DFT results

Formula & Symmetry & Case & observed & Theory & V/N [Å3/atom] \\
\hline
corundum-type Ga2O3 & - & under uniaxial strain of +1% in the [0001] direction & unstrained Ga2O3 (C2/m): volume = 10.44 Å³/atom (273 K, diffraction) & PET-OMAD-S (machine-learned potential) & 10 \\
monoclinic In2SbBi & P21/m & +1.6% biaxial strain parallel to (001) & - & PBE & 32 \\
3C-Ag & - & - & volume = 17.06 Å³/atom (diffraction) & PET-MAD-S 1.6 (machine-learned potential) & 17 \\
monoclinic InGaAlN3 & Cc & under uniaxial strain of +1.6% in the [010] direction & - & PBE & 13 \\